formula; space group; system; measured; functional; volume per atom [Å³/atom]
cadmium mercury telluride (Cd4HgTe5); R3m, No. 160; +0.8% (0001) biaxial strain; -; GGA-PBEsol; 34.6
SnPbSTe; R3m; -; -; DFT-LDA; 35.1
scandium indium nitride (Sc5InN6); P2/m, No. 10; +1% [010] uniaxial strain; -; GGA-PBE; 11.9
scandium aluminate; Cm, No. 8; -1.2% [001] uniaxial strain; unstrained ScAlO3 (Pnma): volume = 9.30 Å³/atom (diffraction); rigid-ion Morse (force field); 11.2
GeSi3O8; C2/m, No. 12; +1% [001] uniaxial strain; -; GGA-PBEsol; 8.4
barium nickel germanide (Ba2Ni5Ge4); C2/m, No. 12; +0.8% (010) biaxial strain; -; PET-OMat-S (machine-learned potential); 19.7
3C-silicon carbide; F-43m, No. 216; +0.75% (110) biaxial strain; unstrained SiC (F-43m): volume = 10.35 Å³/atom (diffraction); EDIP (force field); 10.5
Fe4Co3 intermetallic; R3, No. 146; at 2.5 GPa; -; GGA-PBE; 11.3